DFT results

trigonal Ga2Al2N3Sb [#156]
functional: PET-OMat-S (machine-learned potential)
shear modulus (Hill average): 43.14 GPa
Young's modulus (Hill average): 112.8 GPa
elastic constant C11: 217.2 GPa
elastic constant C12: 87.25 GPa
elastic constant C13: 29.66 GPa
elastic constant C33: 173.5 GPa

rocksalt LaSb [#225], (001)-plane biaxial strain: +2%, cell clamped out of plane
functional: WC+SOC
remark: doubtful
density of states within about 0.2 eV of the Fermi level: 0.145 states/eV per atom

tetragonal TiNiSi2 [#123]
functional: DFT-PBE
lattice constant a: 3.812 Å
lattice constant c: 3.537 Å
density: 5.258 g/cm³
mean distance to the nearest neighbour: 2.600 Å

rhombohedral FeIr3Sn4 [#146], biaxially strained by +0.8% in the (0001) plane
functional: DFT-PBEsol
remark: not the ground state
net moment: 0.17 μB per atom

tetragonal Mg2GaVP4 [#82], biaxially strained by +2% in the (100) plane
functional: DFT-PBEsol
remark: without LO-TO splitting
top optical phonon: 415 cm⁻¹

orthorhombic Pb4Sn2P2O13 [#44]
functional: HSE06@PBE
calculated band gap: 1.99 eV

orthorhombic CrFeCoNi [#25]
functional: MEAM (force field)
remark: without LO-TO splitting
top optical phonon: 264 cm⁻¹

CsHSO4 [P21/c], -2.4% uniaxial strain along [100]
functional: SevenNet-0 (machine-learned potential)
volume: 17.3 Å³ per atom
measured: unstrained CsHSO4 (P21/c): volume = 16.31 Å³/atom (diffraction)

CdZn3O4 [Amm2]
functional: WC
volume: 13.4 Å³ per atom

rhombohedral Zr3Si3N8 [#146], biaxially strained by -4.5% in the (0001) plane
functional: HSE06@PBE
calculated smallest direct gap: 4.106 eV

rhombohedral Mn2CoAgSb2 [#160], -2% axial strain in the [11-20] direction
functional: MACE-MPA-0 (machine-learned potential)
energy relative to the unstrained cell: 1.518 meV/atom
uniaxial stress, positive in tension: -1.236 GPa

tetragonal Fe2Co3 [#139]
functional: DFT-PBEsol
remark: doubtful: it includes the strain energy of another functional's geometry
energy of formation: 0.00 eV per atom

SnO2 [C2], -2% biaxial strain in the (001) plane
functional: DFT-PBEsol
volume: 26.4 Å³ per atom
measured: unstrained SnO2 (P42/mnm): volume = 11.92 Å³/atom (diffraction)

LiGaO2 [Pna21]
functional: DFT (LDA)
volume: 10.3 Å³ per atom
measured: volume = 10.75 Å³/atom (diffraction)

cubic K2AuMnF6 [#225], cell parameters taken from K2AgMnF6
functional: DFT-PBE
density of states within about 0.2 eV of the Fermi level: 0.137 states/eV per atom
spin polarisation near the Fermi level: 100 %
largest spin moment on one atom: 3.714 μB

monoclinic WTi2ZrN4 [#10]
functional: SCAN
calculated band gap: 0.00 eV

Ge3Bi2Te6 [R3m], -0.5% biaxial strain in the (0001) plane
functional: DFT (LDA)
density of states within about 0.4 eV of the Fermi level: 0.263 states/eV per atom
energy relative to the unstrained cell: 0.349 meV/atom
mean in-plane stress, positive in tension: -0.338 GPa

Ta3NbO10 [Pm], -0.5% uniaxial strain along [010]
functional: DFT-PBE
energy relative to the unstrained cell: 0.759 meV/atom
uniaxial stress, positive in tension: -3.068 GPa

tetragonal HfWO5 [#107]
functional: DFT-PBE
lattice constant a: 5.322 Å
lattice constant c: 9.676 Å
density: 5.359 g/cm³
mean distance to the nearest neighbour: 1.879 Å
shortest distance from O to its first shell of neighbours: 1.829 Å
longest distance from O to its first shell of neighbours: 2.022 Å

tetragonal Ca2CuFeO4 [#123], biaxially strained by +3.6% in the (001) plane
functional: DFT-PBEsol
density of states within about 0.2 eV of the Fermi level: 0.405 states/eV per atom
spin polarisation near the Fermi level: -62.82 %
largest spin moment on one atom: 3.005 μB
energy relative to the unstrained cell: 29.82 meV/atom
mean in-plane stress, positive in tension: 12.25 GPa

Ti2AlN [P63/mmc], -3% biaxial strain in the (0001) plane, other dimensions held
functional: DFT-r2SCAN
density of states within about 0.2 eV of the Fermi level: 0.420 states/eV per atom

monoclinic HfZr4NbN6 [#8]
functional: PET-MAD-S 1.6 (machine-learned potential)
lowest optical phonon at the zone centre (negative if imaginary): 101.1 cm⁻¹

TaWN [P3m1]
functional: DFT-PBEsol
volume: 12.6 Å³ per atom

tetragonal Ba2ZrSnO6 [#123], biaxially strained by +1.5% in the (100) plane
functional: DFT-PBE
calculated smallest direct gap: 2.368 eV
measured: unstrained BaZr0.5Sn0.5O3 (alloy, Pm-3m): band gap = 4.2 eV (UV-vis diffuse reflectance at room temperature)

rhombohedral SnSi11 [#146], cell parameters taken from GeSi11
functional: DFT (LDA)
bulk modulus: 105 GPa

trigonal InAlPAs [#156]
functional: DFT-PBE
calculated band gap: 0.66 eV

B2NAs [R3m], on the lattice of B2NP
functional: DFT-PBE
density of states within about 0.2 eV of the Fermi level: 0.068 states/eV per atom

trigonal In4TeSe2S [#156]
functional: PBE+D3(BJ)
lattice constant a: 4.072 Å
lattice constant c: 33.26 Å
density: 5.403 g/cm³
mean distance to the nearest neighbour: 2.678 Å

hexagonal Lu3Ru2 [#176]
functional: RPBE
remark: doubtful
density of states within about 0.2 eV of the Fermi level: 0.450 states/eV per atom

hexagonal SiGe [#194], -1.2% axial strain in the [11-20] direction
functional: PBE0@PBE
calculated smallest direct gap: 1.960 eV

Ge8Se3Te5 [Cm]
functional: DFT-r2SCAN
mean electron mass: 0.32 electron masses

monoclinic InSbSeTe2 [#11]
functional: PET-OMAD-S+D3(BJ) (machine-learned potential)
energy of formation: -0.26 eV per atom